Calculated properties

| Formula | Symmetry | Case | experiment | Theory | Remark | Result |
|---|---|---|---|---|---|---|
| Y2AlInN4 | Cmmm | - | - | DFT (PBEsol) | - | computed E_gap 0.40 eV |
| Mg3SSe2 | P3m1 | - | - | DFT (r2SCAN) | - | electron effective mass m* 0.24 mₑ |
| Ag2HgGeS2Te2 | Aem2 | - | - | hybrid DFT (HSE06) | - | computed E_gap 0.99 eV |
| MnIrCoGe | F-43m | - | - | PET-OMat-S (machine-learned potential) | - | E_f -0.24 eV per atom |
| InF3 | R-3c | (0001) biaxial strain, ε = -2% | unstrained InF3 (R-3c): volume = 15.19 Å³/atom (diffraction) | DFT (PBEsol) | doubtful: the pseudopotential, basis or grid may have caused an error | cell volume per atom 14.5 Å³ per atom |
| Co4PdCu | P-6 | - | - | DFT (PBEsol) | - | lowest zone-center optical phonon frequency (negative if imaginary) 141.7 cm-1 |
| K2PdHg2Cl8 | C2/m | - | - | WC | doubtful: it relaxed to a cell whose proportions differ from the given one's by over 8% | electron effective mass m* 2.10 mₑ |
| Cs2K4I5Br | Amm2 | - | - | hybrid DFT (HSE06) | - | computed direct band gap 4.782 eV; hole effective mass (harmonic mean over directions) 1.200 mₑ |